Calculated properties

With PBE, we obtain for TiMoC$_{2}$ in R$\bar{3}$m (under 9 GPa) a V/N of 9.9 A^3/atom.

Calculations on HfWN$_{2}$ in P$\bar{3}$m1 with WC yield a DOS within ~0.2 eV of E$_{F}$ of 0.222 states/eV per atom.

Calculations on NiC$_{3}$P$_{4}$ in I$\bar{4}$2m (under 4 GPa) with PBE (remark: doubtful) yield a DOS within ~0.2 eV of E$_{F}$ of 0.044 states/eV per atom.

With revPBE, we obtain for rock-salt TiN in Fm$\bar{3}$m (-3% (001) biaxial strain) a calculated band gap E$_{g}$ of 0.00 eV. In the lab, unstrained TiN (rock-salt (B1), Fm-3m) shows a band gap of 0 eV (a metal, no gap).

Calculations on Ti$_{2}$IrNiSi$_{2}$ in Pmn2$_{1}$ (-3% (100) biaxial strain) with r2SCAN yield a DOS within ~0.4 eV of E$_{F}$ of 0.608 states/eV per atom, an E(ε) − E(0) of 28.06 meV atom⁻¹ and an average in-plane stress (tensile positive) of -11.09 GPa.

With PET-MAD-S 1.6 (machine-learned potential), we obtain for KCu$_{2}$TaSe$_{4}$ in Ama2 (+1% (010) biaxial strain) an E(ε) − E(0) of 0.850 meV atom⁻¹ and an average in-plane stress (tensile positive) of 0.490 GPa.

With r2SCAN+D3(BJ), we obtain for 4H-SnSe$_{2}$ a V/N of 26.2 A^3/atom. Measurements on SnSe2 (P-3m1) find a volume of 25.74 Å³/atom (diffraction).

With PBEsol, we obtain for InGa$_{2}$AlO$_{6}$ in Cm (+1.6% (001) biaxial strain) a maximum distance from Al to its first-shell neighbors of 1.825 Å and an out-of-plane strain normal to (001) of -0.942 %.